## GaAl2BN4 (Pmm2, No. 25)
DFT (LDA) results
hole mass (harmonic mean over directions): 2.133 m_e

## rock salt vanadium carbide (Fm-3m, No. 225), -2% biaxial strain parallel to (001)
DFT (r2SCAN) results
lowest optical phonon at the zone centre (negative if imaginary): 504.8 cm⁻¹

## NbSiC2 (P3m1, No. 156)
DFT (PBEsol) results
energy of formation: -0.02 eV/atom

## NbMo3S7Se (Pm, No. 6), +3% biaxial strain parallel to (001)
r²SCAN+D3(BJ) results
lattice constant a: 5.767 Å
lattice constant b: 3.329 Å
lattice constant c: 12.13 Å
density: 4.878 g/cm³
mean distance to the nearest neighbour: 2.441 Å
shortest distance from Mo to its first shell of neighbours: 2.423 Å

## MgCdSn2Se4 (Cmmm), -0.8% uniaxial strain along [001]
PBE+D3(BJ) results
density of states within about 0.2 eV of the Fermi level: 0.146 states/eV per atom

## GeSi2 (P-3m1, No. 164), +2% biaxial strain parallel to (0001)
DFT (PBEsol) results
mean electron mass: 0.28 m_e

## Sn4Hf3GeN8 (Pm, No. 6)
DFT (LDA) results
calculated band gap: 1.27 eV

## W-Pt-Ag-Al compound W12Pt2AgAl (P2/m, No. 10)
LAK results
density of states within about 0.4 eV of the Fermi level: 0.658 states/eV per atom

## Ta2CrC3 (Immm)
DFT (PBEsol) results
density of states within about 0.2 eV of the Fermi level: 0.335 states/eV per atom
spin polarisation near the Fermi level: 16.07 %
largest spin moment on one atom: 1.889 μB

## CsKGe2Cl6 (P4/mmm), on the lattice of CsRbGe2Cl6
DFT (PBE) results
remark: doubtful: the result may have an error that comes from the set-up or the analysis
mean electron mass: 0.14 m_e

## vanadium manganese silicide V3Mn3Si2 (Pm, No. 6)
DFT (PBE) results
remark: doubtful: it includes the strain energy of another functional's geometry
energy of formation: -0.41 eV/atom

## scandium lutetium aluminum oxide Sc2LuAlO6 (P-6m2, No. 187), under 1.5 GPa
DFT (r2SCAN) results
hole mass (harmonic mean over directions): 1.347 m_e

## strontium zirconium indium nitride Sr3Zr3In2N2 (P-4m2, No. 115), (001)-plane biaxial strain: +2.4%, cell clamped out of plane
DFT (PBEsol) results
mean distance to the nearest neighbour: 2.551 Å
shortest distance from In to its first shell of neighbours: 3.244 Å
longest distance from In to its first shell of neighbours: 3.604 Å

## MoCu (P4/nmm), on the lattice of TiCu
DFT (PBEsol) results
mean distance to the nearest neighbour: 2.536 Å
mean distance from the Mo site to its 14 nearest neighbours: 2.810 Å

## Sr4As2O (I4/mmm)
DFT (PBE) results
energy of formation: -1.61 eV/atom

## PtAu (P-6m2), +0.5% uniaxial strain along [0001]
MS2 results
calculated band gap: 0.00 eV
lab value: unstrained Au0.5Pt0.5 (alloy): band gap = 0 eV (metallic, no gap)

## matlockite-type BaFBr (P4/nmm)
DFT (PBEsol) results
static permittivity: 9.1

## TiSnSi2O8 (C2, No. 5)
DFT (PBEsol) results
remark: doubtful: the cells may differ in a second way, such as a distortion that only some of them made, so their differences needn't come from the stated change
volume: 18.8 Å³/atom

## body-centered cubic strontium
DFT (PBE) results
bulk modulus: 12 GPa
lab value: Sr (Fm-3m): bulk modulus = 11.6 GPa (300 K)

## ZrWN2 (P-6m2)
SevenNet-0 (machine-learned potential) results
volume: 13.2 Å³/atom

## Ga7Sb6As (R3m)
PET-OMAD-S (machine-learned potential) results
bulk modulus: 50 GPa

## Ni3In2Bi2 (C2/m), +4.5% biaxial strain in the (100) plane, other dimensions held
DFT (PBEsol) results
calculated band gap: 0.00 eV

## CdZnTe2 (P3m1)
DFT (PBEsol) results
energy of formation: -0.37 eV/atom

## scandium aluminum nitride Sc2AlN3 (P-3m1, No. 164), uniaxially strained by +2% along [1-100]
DFT (PBEsol) results
energy relative to the unstrained cell: 4.574 meV/atom
uniaxial stress, positive in tension: 7.182 GPa

## Ge2SbGaTe5 (P3m1, No. 156), under 4 GPa
rev-vdW-DF2 results
volume: 26.2 Å³/atom

## hafnium zirconium nitride HfZrN2 (P4/mmm, No. 123)
SevenNet-0 (machine-learned potential) results
bulk modulus: 270 GPa

## SnGeSeTe (R3m)
PW91 results
remark: doubtful: it includes the strain energy of another functional's geometry
energy of formation: -0.25 eV/atom

## cuprostibite (dicopper antimonide), uniaxially strained by -1.5% along [110]
vdW-DF2 results
density of states within about 0.2 eV of the Fermi level: 0.377 states/eV per atom

## h-gallium telluride
rev-vdW-DF2 results
remark: doubtful: the gap is so narrow that the bands may be crossed or inverted
calculated smallest direct gap: 0.402 eV
lab value: GaTe (P63/mmc): smallest direct gap = 1.45 eV (film, optical transmission)

## tantalum carbide (TaC) (P63mc, No. 186)
PET-OMAD-S (machine-learned potential) results
volume: 13.8 Å³/atom
lab value: TaC (Fm-3m): volume = 11.04 Å³/atom (diffraction)

## Ta4SSe7 (P3m1, No. 156)
DFT (r2SCAN) results
remark: doubtful: it includes the strain energy of another functional's geometry
energy of formation: -0.95 eV/atom

## Fe-Co-Au compound Fe2Co3Au3 (Pmmm, No. 47)
MACE-MPA-0 (machine-learned potential) results
volume: 14.0 Å³/atom